compound & space group & case & experiment & functional & remark & result \\
\hline
SrCrO4 & P21/c & - & a = 7.065, b = 7.376, c = 6.741 Å (monazite-type, P21/n setting, powder XRD, on the paper's own axes) & optB88-vdW & - & lattice parameter a 6.757 Å; b-axis lattice constant 7.415 Å; length of lattice vector c 8.615 Å; unit-cell angle β 126.68 ° \\
pyrite FeS2 & - & - & formation enthalpy -178.2 kJ/mol (pyrite, 298 K) & DFT-PBE & - & formation energy from the elements -0.52 eV/atom \\
Ir & - & - & longitudinal speed of sound 5.444 km/s (298 K, quasi-isotropic), transverse speed of sound 3050 m/s, or 3.05 km/s (fcc), Debye temperature 420 K (cubic) & revPBE & - & longitudinal sound speed 5.35 km s⁻¹; transverse sound velocity 3.14 km s⁻¹; Debye temperature (Θ_D) 423 K \\
CeSn3 & Pm-3m & - & - & vdW-DF3-opt2 & - & spin moment at the Ce site 0.71 Bohr magnetons \\
LiBaF3 & Pm-3m & - & optical gap 10.08 eV (single crystal, VUV absorption edge) & HSEsol & - & calculated E_g 8.68 eV \\
akimotoite (MgSiO3) & R-3 & - & C33 382 GPa (ilmenite, single crystal), C44 106 GPa (ilmenite structure, 298 K), C66 152 GPa (ilmenite, single crystal) & BEEF-vdW & - & c33 337 GPa; c44 93.5 GPa; c66 144 GPa \\
Ba5In4Te4S7 & Imm2 & r2SCAN+rVV10 optimized structure & band gap 2.13 eV (optical absorption edge) & G₀W₀@PBE & - & calculated E_g 2.24 eV \\
layered perovskite Sr2TiO4 & - & - & static permittivity 50 & DFT-HSE06 & - & static ε_r 64.6 \\
BaTe4O9 & C2/c & - & - & revPBE & - & lattice parameter a 20.910 Å; b-axis lattice constant 4.711 Å; length of lattice vector c 23.755 Å; unit-cell angle β 112.15 ° \\
Cs3Cu2I5 & Pnma & - & a = 10.147, b = 11.675, c = 14.386 Å (diffraction, on the paper's own axes) & revPBE+D3 & - & lattice parameter a 10.177 Å; b-axis lattice constant 11.686 Å; length of lattice vector c 14.232 Å \\
CeCu2Si2 & I4/mmm & - & volume 16.59 Å³/atom (198 K, diffraction) & DFT (LDA) & - & atomic volume 15.4 Å3/atom \\
PbVO3Cl & Pnma & r2SCAN+rVV10 optimized structure & band gap 2.25 eV (powder, diffuse reflectance) & DD-RSH-CAM with spin-orbit coupling & - & calculated E_g 3.94 eV \\
WOCl4 & I4 & - & - & HSEsol & the highest of several in any direction & zone-centre longitudinal optic mode frequency 958 cm-1 \\
CeN & Fm-3m & - & - & B3LYP & in its own antiferromagnetic order & net magnetization 0.00 μ_B/atom \\
α-CuN3 & - & - & formation enthalpy 66.7 kcal/mol (298 K, azide) & optB86b-vdW & - & formation energy from the elements 0.53 eV/atom \\
rock-salt LiCl & Fm-3m & structure relaxed at the r²SCAN level & band gap 9.4 eV & HISS & - & calculated smallest direct gap 8.53 eV \\